HISS predicts that MnAlB in C2/m has a cell volume per atom of 10.0 Å3/atom.
GGA-PBEsol gives orthorhombic Cu3NiO6 in Cmmm, #65 (remark: doubtful) a cell volume per atom of 9.7 Å3/atom.
r²SCAN gives orthorhombic AgMnS4Ti in Imma, #74 a cell volume per atom of 19.6 Å3/atom.
r²SCAN gives cubic FeZn6 in Fm-3m, #225 (AFM, alternating (111) planes) a cell volume per atom of 14.5 Å3/atom.
r²SCAN predicts that trigonal BaPtSe6Te in P312, #149 has a cell volume per atom of 30.5 Å3/atom.
SevenNet-0 (machine-learned potential) gives trigonal Al2Ga4PSb5 in P3m1, #156 (uniaxially strained by +0.75% along [1-100]) a cell volume per atom of 28.4 Å3/atom.
r²SCAN gives CsCl-type SrTe a cell volume per atom of 34.0 Å3/atom.
r²SCAN predicts that tetragonal Lu2OSn in P4/nmm, #129 (uniaxially strained by +3% along [110]) has a cell volume per atom of 21.1 Å3/atom.
r²SCAN predicts that trigonal ordered Ba1.5Sr0.5SnO3 in P-3m1, #164 has a cell volume per atom of 20.1 Å3/atom.
PET-OMat-S (machine-learned potential) gives rhombohedral GaRhV3W3 in R3, #146 a cell volume per atom of 14.6 Å3/atom.
rMS-RPBEl predicts that CuPt-ordered InAs0.5Sb0.5 in R3m, #160 has a cell volume per atom of 32.5 Å3/atom.
GGA-PBEsol predicts that rhombohedral Hf2RhV3 in R-3m, #166 (biaxial ε∥ = -1%, (0001) plane) has a cell volume per atom of 15.6 Å3/atom.
GGA-PBEsol predicts that Ag2TlSe2 in I4/mmm has a cell volume per atom of 23.0 Å3/atom.
HSE predicts that monoclinic AgGaMgTe3 in Cm, #8 has a cell volume per atom of 31.9 Å3/atom.
SevenNet-0 (machine-learned potential) gives Hf3TaAu8 in Immm a cell volume per atom of 18.5 Å3/atom.
rev-vdW-DF2 predicts that MoSeTe in Cm (-1.5% biaxial strain in the (100) plane) has a cell volume per atom of 22.5 Å3/atom.
SevenNet-l3i5 (machine-learned potential) gives orthorhombic NiPt in Pmmn, #59 a cell volume per atom of 13.3 Å3/atom.
r²SCAN predicts that Fe4Si3Ge3 in C222 (-1.5% uniaxial strain along [001]) has a cell volume per atom of 12.4 Å3/atom.
GFN1-xTB (tight binding) predicts that orthorhombic MoNb11 in Cmmm, #65 has a cell volume per atom of 18.8 Å3/atom.
CHGNet 0.3.0 (machine-learned potential) predicts that hexagonal Bi5InTa3 in P6/mmm, #191 has a cell volume per atom of 28.8 Å3/atom.
TM gives monoclinic AgO3Ta in C2/m, #12 a cell volume per atom of 13.1 Å3/atom. When AgO3Ta (R3c) is measured, the volume is 12.10 Å³/atom (diffraction).
r²SCAN predicts that tetragonal Al2GeSe in I-42d, #122 (biaxial ε∥ = -2.4%, (001) plane) has a cell volume per atom of 23.0 Å3/atom.
r2SCAN+D3(BJ)-ATM gives C12H4Cl4S4 in P21/c (at 4 GPa) a cell volume per atom of 12.4 Å3/atom. Experiment gives C12H4Cl4S4 (P21/c) at ambient pressure a volume of 14.94 Å³/atom (123 K, diffraction).
GGA-PBEsol gives rhombohedral CGe6Si3 in R3m, #160 a cell volume per atom of 19.7 Å3/atom.